* Cs<sub>6</sub>OSe<sub>2</sub> (P-3m1): DFT (r2SCAN) mean atomic volume 39 Å^3/atom
* rubidium tantalate (Pm-3m): vdW-DF3-opt1 mean atomic volume 13 Å^3/atom; vs measured: RbTaO3 (C2/m): volume 16.53 Å³/atom (diffraction)
* WMoGeSi<sub>3</sub> (P4mm): PET-MAD-S 1.6 (machine-learned potential) mean atomic volume 14 Å^3/atom
* CoPt3 (Pm-3m): optB88-vdW mean atomic volume 15 Å^3/atom; vs measured: volume 14.06 Å³/atom (diffraction)
* Pd<sub>5</sub>Cu<sub>3</sub> (P6<sub>3</sub>/mcm): MACE-MPA-0 (machine-learned potential) mean atomic volume 15 Å^3/atom
* Mg4La4CdHg3In4 (P-43m): DFT (r2SCAN) mean atomic volume 26 Å^3/atom
* MgFePd<sub>6</sub> (I4mm): DFT (PBEsol) mean atomic volume 14 Å^3/atom
* ordered Cd<sub>0.5</sub>Hg<sub>0.5</sub>O (P4/nmm): DFT (LDA) mean atomic volume 13 Å^3/atom; vs measured: Cd0.5Hg0.5O (C2/m): volume 15.04 Å³/atom (diffraction)
* BAlAs<sub>2</sub> (P3m1): DFT (PBEsol) mean atomic volume 18 Å^3/atom
* VNbGe2 (#187), under 5 GPa: DFT (PBEsol) mean atomic volume 16 Å^3/atom
* perovskite magnesium metagermanate (Pnma): rigid-ion Morse (force field) mean atomic volume 9 Å^3/atom; vs measured: MgGeO3 (C2/c): volume 10.88 Å³/atom (293 K, diffraction)
* BaSe<sub>2</sub>S (P-42<sub>1</sub>m): hybrid DFT (HSE06) mean atomic volume 28 Å^3/atom
* K<sub>2</sub>SrPbSi<sub>2</sub>O<sub>7</sub> (P3): DFT (LDA) mean atomic volume 16 Å^3/atom
* Pd<sub>2</sub>Ge<sub>3</sub> (P6<sub>3</sub>/mmc): rev-vdW-DF2 mean atomic volume 18 Å^3/atom
* InAl<sub>3</sub>P<sub>3</sub>Sb (Pmm2): rev-vdW-DF2 mean atomic volume 24 Å^3/atom
* W<sub>5</sub>Al<sub>2</sub>C<sub>3</sub> (R-3m), under an applied pressure of 15 GPa: DFT (r2SCAN) mean atomic volume 12 Å^3/atom
* PdPt<sub>2</sub>NiGe<sub>2</sub> (P3m1), under an applied pressure of 4.5 GPa: PET-OMat-S (machine-learned potential) mean atomic volume 15 Å^3/atom
* CoNiCu<sub>3</sub> (Imm2), under an applied pressure of 20 GPa: DFT (PBEsol) mean atomic volume 10 Å^3/atom
* NbSn (I4/mmm), +0.8% uniaxial strain along [001]: SevenNet-0 (machine-learned potential) mean atomic volume 24 Å^3/atom
* GeBi2Te4 (I-4m2): rev-vdW-DF2 mean atomic volume 34 Å^3/atom; vs measured: GeBi2Te4 (R-3m): volume 29.61 Å³/atom (diffraction)
* In5Ga2PSb6 (R3m): MACE-MPA-0+D3(BJ) (machine-learned potential) mean atomic volume 32 Å^3/atom
* PbAg<sub>2</sub>GeS<sub>3</sub>Se (P2<sub>1</sub>): PET-OMat-S (machine-learned potential) mean atomic volume 25 Å^3/atom
* Ta<sub>2</sub>MoO<sub>8</sub> (Cmm2): optB88-vdW mean atomic volume 14 Å^3/atom
* ordered In<sub>2.5</sub>Ga<sub>0.5</sub>Te<sub>4</sub> (I-4), -3% strain applied along the [001] axis: DFT (PBEsol) mean atomic volume 31 Å^3/atom